First-principles data

LaCuO₃ [No. 167], radium atom occupying a lanthanum lattice site (RaLa), 12.5% Ra; HSE06 (remark: doubtful); density of states within about 0.4 eV of the Fermi level: 0.157 states/eV per atom
Nb₂PN [No. 194], selenium atom occupying a phosphorus lattice site (SeP), 25% Se; PBEsol; density of states within about 0.4 eV of the Fermi level: 0.521 states/eV per atom
Ti₃In₂Se₆ [No. 12], vanadium atom occupying a titanium lattice site (site 2 of 2), 1 in 9; LDA; density of states within about 0.4 eV of the Fermi level: 0.563 states/eV per atom; spin polarisation near the Fermi level: 2.36 %; net spin moment of the cell: 1.936 μB; largest spin moment on one atom: 1.782 μB
Cu₂RhAl₃ [No. 123]; PBEsol; density of states within about 0.4 eV of the Fermi level: 0.325 states/eV per atom
Ba₂CaPt₇Al₂ [No. 166], neutral aluminum vacancy (VAl), 48-atom cell; r²SCAN; density of states within about 0.4 eV of the Fermi level: 0.377 states/eV per atom
FeAl2B2 [P4/mbm]; HSE06; density of states within about 0.4 eV of the Fermi level: 0.230 states/eV per atom; spin polarisation near the Fermi level: -40.36 %; largest spin moment on one atom: 1.597 μB
BaAg₂Sb₂ [No. 67], calcium atom occupying a barium lattice site (CaBa), 1 in 6; rMS-RPBEl; density of states within about 0.4 eV of the Fermi level: 0.289 states/eV per atom
ordered ZrPtTe₁.₅Se₂.₅ [No. 6]; rSCAN; density of states within about 0.4 eV of the Fermi level: 0.188 states/eV per atom
YCuZn [P31m], Cd substituting for Zn, 1 in 9; r²SCAN; density of states within about 0.4 eV of the Fermi level: 0.658 states/eV per atom
TiRu₃RhAl₃ [No. 99], molybdenum atom occupying a titanium lattice site (MoTi), 1 in 4; r²SCAN; density of states within about 0.4 eV of the Fermi level: 0.518 states/eV per atom
TiNiAl₂ [No. 156], platinum atom occupying a nickel lattice site (PtNi), 1 in 9; HSE06; density of states within about 0.4 eV of the Fermi level: 0.362 states/eV per atom
rock-salt CrN [Fm-3m]; r²SCAN (remark: not the ground state); density of states within about 0.4 eV of the Fermi level: 0.470 states/eV per atom; spin polarisation near the Fermi level: 84.62 %; largest spin moment on one atom: 2.861 μB; vs experimental value: ordered moment 2.4 μB (for Cr, in the orthorhombic phase below the Néel point, by neutron diffraction)
CaMg₁₁Pd [No. 12], neutral magnesium vacancy (VMg) (next to 1 Ca, 12 Mg and 1 Pd), 52-atom cell; HISS; density of states within about 0.4 eV of the Fermi level: 0.397 states/eV per atom
Sc₂ZrCoCu₂Al₃ [No. 38], neutral zirconium vacancy (VZr), 36-atom cell; N12; density of states within about 0.4 eV of the Fermi level: 0.869 states/eV per atom
Y₂PtSi₃ [No. 191], copper atom occupying a platinum lattice site (CuPt), 1 in 4; LDA; density of states within about 0.4 eV of the Fermi level: 0.343 states/eV per atom
Fr₃Bi [No. 139]; optB88-vdW; density of states within about 0.4 eV of the Fermi level: 0.735 states/eV per atom